AgC4N3 in Ima2 / HISS / calculated largest gap near EF 5.268 eV / calculated occupied-unoccupied gap 5.268 eV
orthorhombic Sr3GeSe4 in Pmn2_1, neutral O_i defect, 32-atom host supercell / HSE06 / calculated largest gap near EF 2.339 eV / calculated occupied-unoccupied gap 2.339 eV
triclinic V4SrO10 in P-1 / HSE06 (remark: doubtful) / calculated largest gap near EF 2.681 eV
delafossite silver aluminium oxide in R-3m, Se_O defect, sublattice concentration 1/26 / r2SCAN+D4 / calculated largest gap near EF 1.729 eV / calculated occupied-unoccupied gap 1.729 eV; vs experimental value: undoped AgAlO2 (3-layer polytype, R-3m): band gap = 3.2 eV (powder, diffuse reflectance)